Computed values

r²SCAN+rVV10 predicts that BeCaF4 (space group I41/amd) has a net moment of 0.00 μB/atom.

DFT (r2SCAN) predicts that Ru3Sn3As4 (space group Im-3m) has a density of 8.73 g/cm³, an energy above competing phases of 141 meV/atom, a cohesive energy of 4.20 eV/atom and a states at Fermi level of 0.36 per eV per atom.

DFT (r2SCAN) predicts that Al2MoWTi4 (space group P4/mmm) has a density of 6.86 g/cm³, an energy above competing phases of 18 meV/atom, a cohesive energy of 5.25 eV/atom and a states at Fermi level of 0.71 per eV per atom.

DFT (r2SCAN) gives Rh6LiP4 (space group P-6m2) a net moment of 0.00 μB/atom.

hybrid DFT (HSE06) gives VFe3Li4O8 (space group R-3m) a band gap by HSE06 of 1.50 eV.

DFT (r2SCAN) predicts that Ir7Ru6U4 (space group C2/m) has a calculated band gap of 0.00 eV.

DFT (r2SCAN) predicts that SnCd2O4 (space group Pbam) has an energy of formation of -1.55 eV/atom.

DFT (r2SCAN) predicts that LaNi5As3 (space group Cmcm) has a volume of 14.8 Å³/atom. Experiment gives LaNi5As3 (Pnma) a volume of 14.85 Å³/atom (diffraction).

r²SCAN+rVV10 gives Tl2Al4Te9 (space group P-1) a volume of 31.9 Å³/atom.

r²SCAN+rVV10 predicts that WO3 (space group I23) has a bulk modulus of 54 GPa. As measured, WO3 (P21/c) has a bulk modulus of 27 GPa.

DFT (r2SCAN) gives LiCrN2 (space group I-42d) a magnetisation of 0.27 T, a size of the spin polarisation at Fermi level of 100 % and a lead of parallel spins over the best other order of 74 meV per magnetic atom.

DFT (r2SCAN) gives a (221)-oriented surface of PtTi3 (space group Pm-3m) a work function of 3.62 eV.